{"compound": "intermetallic ZnGa3Al12", "space_group": "No. 123", "system": "neutral N interstitial, 32-atom supercell", "method": "DFT-HSE06", "density of electronic states g(E) within roughly 0.4 eV on either side of the Fermi level [states/eV per atom]": 0.325}
{"compound": "intermetallic Ni2In3", "space_group": "No. 164", "system": "Sc substituting for Ni, with 5.56% scandium", "method": "DFT-HSE06", "density of electronic states g(E) within roughly 0.4 eV on either side of the Fermi level [states/eV per atom]": 0.258}
{"compound": "scandium ruthenium nickel silicide (ScRuNiSi2)", "space_group": "No. 119", "method": "DFT-r2SCAN", "density of electronic states g(E) within roughly 0.4 eV on either side of the Fermi level [states/eV per atom]": 0.436}
{"compound": "ordered Hf0.5Zr1.5N", "space_group": "No. 38", "system": "S substituting for N (next to 1 Hf and 5 Zr), 1 out of 8", "method": "DFT-HSE06", "density of electronic states g(E) within roughly 0.4 eV on either side of the Fermi level [states/eV per atom]": 0.334}
{"compound": "Sr2ZrAlO6", "space_group": "Fm-3m", "system": "neutral Sr-on-Zr antisite, 40-atom cell", "method": "TASK", "density of electronic states g(E) within roughly 0.4 eV on either side of the Fermi level [states/eV per atom]": 0.636}
{"compound": "Ti5Hf2C2N5", "space_group": "No. 2", "method": "DFT-r2SCAN", "density of electronic states g(E) within roughly 0.4 eV on either side of the Fermi level [states/eV per atom]": 0.312}
{"compound": "Ti2AlN MAX phase", "method": "LDA (VWN)", "density of electronic states g(E) within roughly 0.4 eV on either side of the Fermi level [states/eV per atom]": 0.450}
{"compound": "hafnium tantalum carbide (Hf4TaC5)", "space_group": "No. 166", "system": "neutral C monovacancy (site 1 of 3), 30-atom supercell", "method": "optB88-vdW", "density of electronic states g(E) within roughly 0.4 eV on either side of the Fermi level [states/eV per atom]": 0.226}
{"compound": "TaWC", "space_group": "P-3m1", "system": "Nb substituting for Ta (site 2 of 2), 6.25% Nb", "method": "DFT-r2SCAN", "density of electronic states g(E) within roughly 0.4 eV on either side of the Fermi level [states/eV per atom]": 0.338}
{"compound": "yttrium rhodium silicide (Y2Rh3Si)", "space_group": "No. 166", "system": "neutral Rh antisite on the Si site, 24-atom supercell", "method": "DFT-r2SCAN", "density of electronic states g(E) within roughly 0.4 eV on either side of the Fermi level [states/eV per atom]": 0.536}
{"compound": "intermetallic CdIrAl2", "space_group": "No. 63", "method": "vdW-DF-C09", "density of electronic states g(E) within roughly 0.4 eV on either side of the Fermi level [states/eV per atom]": 0.335}
{"compound": "Cu2SiTe4", "space_group": "P-42m", "system": "Sb substituting for Cu, 1 in 8", "method": "DFT (LDA)", "density of electronic states g(E) within roughly 0.4 eV on either side of the Fermi level [states/eV per atom]": 0.557}
{"compound": "intermetallic ScPt5Pd2", "space_group": "No. 139", "system": "neutral Sc monovacancy, 32-atom supercell", "method": "SOGGA", "density of electronic states g(E) within roughly 0.4 eV on either side of the Fermi level [states/eV per atom]": 1.014}
{"compound": "intermetallic Mg6RhAg", "space_group": "No. 139", "method": "TM", "density of electronic states g(E) within roughly 0.4 eV on either side of the Fermi level [states/eV per atom]": 0.354}
{"compound": "TiMo2NbC4", "space_group": "P-1", "system": "neutral Nb-on-Mo antisite, 32-atom cell", "method": "rev-vdW-DF2", "density of electronic states g(E) within roughly 0.4 eV on either side of the Fermi level [states/eV per atom]": 0.327}
{"compound": "intermetallic Pt6Ni5Al", "space_group": "No. 12", "method": "r²SCAN+rVV10", "density of electronic states g(E) within roughly 0.4 eV on either side of the Fermi level [states/eV per atom]": 0.857, "spin polarization around the Fermi energy [%]": -56.95, "largest on-site spin moment [Bohr magnetons]": 0.990}
{"compound": "Mg2ScPd3", "space_group": "P4/mmm", "system": "neutral Pd-on-Mg antisite, 24-atom cell", "method": "DFT-r2SCAN", "density of electronic states g(E) within roughly 0.4 eV on either side of the Fermi level [states/eV per atom]": 0.414}
{"compound": "intermetallic Ag3Zn2Al6", "space_group": "No. 166", "system": "Mg substituting for Zn, 1 out of 8", "method": "optPBE-vdW", "density of electronic states g(E) within roughly 0.4 eV on either side of the Fermi level [states/eV per atom]": 0.333}
{"compound": "intermetallic Ca2LaAg2Al7", "space_group": "No. 166", "method": "r²SCAN-L", "density of electronic states g(E) within roughly 0.4 eV on either side of the Fermi level [states/eV per atom]": 0.406}
{"compound": "zinc gallium oxide (Zn3GaO4)", "space_group": "No. 121", "method": "BEEF-vdW", "density of electronic states g(E) within roughly 0.4 eV on either side of the Fermi level [states/eV per atom]": 0.104}
{"compound": "intermetallic WMo2Cr", "space_group": "No. 123", "method": "DFT-PBEsol", "density of electronic states g(E) within roughly 0.4 eV on either side of the Fermi level [states/eV per atom]": 0.732}
{"compound": "intermetallic Hf3Ru2Ir", "space_group": "No. 123", "method": "BLYP", "density of electronic states g(E) within roughly 0.4 eV on either side of the Fermi level [states/eV per atom]": 0.600}
{"compound": "intermetallic BaPdAgSn2", "space_group": "No. 67", "system": "Co substituting for Pd, 1 out of 6", "method": "DFT-r2SCAN", "density of electronic states g(E) within roughly 0.4 eV on either side of the Fermi level [states/eV per atom]": 0.522}
{"compound": "intermetallic Zn2CdInGa2", "space_group": "No. 99", "method": "vdW-DF3-opt2", "density of electronic states g(E) within roughly 0.4 eV on either side of the Fermi level [states/eV per atom]": 0.392}
{"compound": "magnesium vanadium oxide (MgV2O4)", "space_group": "No. 141", "method": "DFT-PBEsol", "remark": "not the ground state", "density of electronic states g(E) within roughly 0.4 eV on either side of the Fermi level [states/eV per atom]": 0.649, "spin polarization around the Fermi energy [%]": 72.25, "largest on-site spin moment [Bohr magnetons]": 1.495, "observed": "ordered moment = 0.7 μB (for V, neutron diffraction)"}
{"compound": "intermetallic TiAgAl5", "space_group": "No. 8", "method": "DFT-HSE06", "density of electronic states g(E) within roughly 0.4 eV on either side of the Fermi level [states/eV per atom]": 0.345}
{"compound": "zirconium tantalum carbide (ZrTa4C5)", "space_group": "No. 139", "system": "neutral Zr monovacancy, 50-atom supercell", "method": "r²SCAN+SOC", "density of electronic states g(E) within roughly 0.4 eV on either side of the Fermi level [states/eV per atom]": 0.271}
{"compound": "gold silver telluride (Au2AgTe4)", "space_group": "No. 15", "system": "neutral native Au interstitial, 28-atom supercell", "method": "DFT-r2SCAN", "density of electronic states g(E) within roughly 0.4 eV on either side of the Fermi level [states/eV per atom]": 0.371}
{"compound": "ordered HfTa0.5Nb0.5O4", "space_group": "No. 35", "system": "neutral O monovacancy (site 3 of 4), 24-atom supercell", "method": "DFT-HSE06", "remark": "doubtful: the average over energy may be far from the value at the Fermi level itself, and can even change the other way", "density of electronic states g(E) within roughly 0.4 eV on either side of the Fermi level [states/eV per atom]": 0.167}
{"compound": "ordered Zr0.25Ti0.75Fe", "space_group": "No. 123", "system": "neutral Ti monovacancy (site 3 of 3), 32-atom supercell", "method": "HSEsol", "remark": "doubtful", "density of electronic states g(E) within roughly 0.4 eV on either side of the Fermi level [states/eV per atom]": 0.266}
{"compound": "AlB3As4", "space_group": "No. 160", "system": "Si substituting for As (site 4 of 4), 1 out of 16", "method": "DFT-PBEsol", "density of electronic states g(E) within roughly 0.4 eV on either side of the Fermi level [states/eV per atom]": 0.064}
{"compound": "intermetallic Mo2Rh5Co", "space_group": "No. 38", "method": "DFT-HSE06", "density of electronic states g(E) within roughly 0.4 eV on either side of the Fermi level [states/eV per atom]": 0.470, "spin polarization around the Fermi energy [%]": 6.18, "largest on-site spin moment [Bohr magnetons]": 2.224}